tetragonal U3Si: theory against experiment

### Band gap
| source | value | notes |
|---|---|---|
| rMS-RPBEl | 0.00 eV | calculated |
| r²SCAN+rVV10 | 0.00 eV | calculated |
| optB88-vdW | 0.00 eV | calculated |
| HSE12 | 0.00 eV | calculated |
| r²SCAN+SOC | 0.00 eV | calculated |
| DFT (PBE) | 0.00 eV | calculated |
| MS-B86bl | 0.00 eV | calculated |
| HSE06 hybrid DFT | 0.00 eV | calculated |
| r²SCAN-L | 0.00 eV | calculated |
| DFT (PBEsol) | 0.00 eV | calculated |
| r2SCAN meta-GGA | 0.00 eV | calculated |
| HISS | 0.00 eV | calculated |
| DFT-LDA | 0.00 eV | calculated |
| MS-PBEl | 0.00 eV | calculated |
| measured | 0 eV | metallic, no gap |

### Lattice constant a
| source | value | notes |
|---|---|---|
| DFT-LDA | 5.871 Å | calculated |
| PBE+D3 | 5.914 Å | calculated |
| r2SCAN meta-GGA | 5.956 Å | calculated |
| HSE06+D3 | 5.894 Å | calculated |
| DFT (PBE) | 6.006 Å | calculated |
| r²SCAN+D4 | 5.946 Å | calculated |
| r²SCANh | 6.062 Å | calculated |
| PBE0 | 5.892 Å | calculated |
| r²SCAN0 | 6.473 Å | calculated |
| revTPSS | 5.89 Å | calculated |
| DFT (PBEsol) | 5.909 Å | calculated |
| HSE06 hybrid DFT | 6.055 Å | calculated |
| vdW-DF3-opt2 | 5.969 Å | calculated |
| revPBE | 6.034 Å | calculated |
| measured | 6.017 Å | body-centered tetragonal, X-ray diffraction |
| measured | 6.029 Å | D0c type |
| measured | 6.03 Å | δ, tetragonal |
| measured | 6.033 Å | D0c |

### Density
| source | value | notes |
|---|---|---|
| DFT (PBE) | 16.02 g/cm³ | calculated |
| DFT (PBEsol) | 16.77 g/cm³ | calculated |
| r2SCAN meta-GGA | 16.28 g/cm³ | calculated |
| measured | 15.6 g/cm³ | - |
| measured | 15.58 g/cm³ | body-centered tetragonal, X-ray diffraction |
| measured | 15.59 g/cm³ | X-ray |
| measured | 15.3 g/cm³ | 298 K |

### Lattice constant c
| source | value | notes |
|---|---|---|
| vdW-DF-cx | 8.474 Å | calculated |
| MS2 | 8.422 Å | calculated |
| optB88-vdW | 8.596 Å | calculated |
| DFT-LDA | 8.388 Å | calculated |
| DFT (PBE) | 8.522 Å | calculated |
| r2SCAN meta-GGA | 8.539 Å | calculated |
| RPBE | 8.566 Å | calculated |
| LAK | 8.731 Å | calculated |
| vdW-DF2 | 8.897 Å | calculated |
| DFT (PBEsol) | 8.423 Å | calculated |
| rev-vdW-DF2 | 8.52 Å | calculated |
| OFR2 | 8.465 Å | calculated |
| PBE0 | 8.592 Å | calculated |
| HSE06 hybrid DFT | 8.481 Å | calculated |
| measured | 8.679 Å | body-centered tetragonal, X-ray diffraction |
| measured | 8.68 Å | tetragonal face-centered |

### Volume
| source | value | notes |
|---|---|---|
| SCAN | 18.08 Å³/atom | calculated |
| DFT (PBEsol) | 18.38 Å³/atom | calculated |
| HSE06+D3 | 18.12 Å³/atom | calculated |
| RPBE | 19.57 Å³/atom | calculated |
| PBEsol+SOC | 18.52 Å³/atom | calculated |
| rVV10 | 20.31 Å³/atom | calculated |
| HISS | 18.68 Å³/atom | calculated |
| PBE0 | 18.64 Å³/atom | calculated |
| AM05 | 18.18 Å³/atom | calculated |
| DFT (PBE) | 19.23 Å³/atom | calculated |
| r2SCAN meta-GGA | 18.93 Å³/atom | calculated |
| vdW-DF3-opt2 | 18.97 Å³/atom | calculated |
| r²SCAN-L | 19.44 Å³/atom | calculated |
| MACE-MPA-0 (a learned potential that was trained on PBE), at its own relaxed structure and not DFT's | 18.93 Å³/atom | calculated |
| measured | 19.77 Å³/atom | diffraction |

### Formation energy
| source | value | notes |
|---|---|---|
| DFT (PBEsol) | -0.237 eV/atom | calculated |
| BEEF-vdW, with its ensemble's spread | -0.271 eV/atom | calculated |
| r²SCAN+D4 | -0.26 eV/atom | calculated |
| DFT-LDA | -0.207 eV/atom | calculated |
| RPBE | -0.255 eV/atom | calculated |
| revPBE | -0.254 eV/atom | calculated |
| LAK | -0.266 eV/atom | calculated |
| r2SCAN meta-GGA | -0.252 eV/atom | calculated |
| DFT (PBE) | -0.25 eV/atom | calculated |
| HSE06 hybrid DFT | -0.365 eV/atom | calculated |
| PET-OMATPES (a learned potential that was trained on r²SCAN), at its own relaxed structure and not DFT's | -0.262 eV/atom | calculated |
| SCAN | -0.159 eV/atom | calculated |
| MACE-MPA-0 (machine-learned potential) | -0.229 eV/atom | calculated |
| PBE0 | -0.316 eV/atom | calculated |
| measured | -22 kcal/mol, or -0.239 eV/atom | formation enthalpy, 298 K |
| measured | -100 kJ/mol, or -0.27 eV/atom | formation enthalpy, fluorine bomb calorimetry |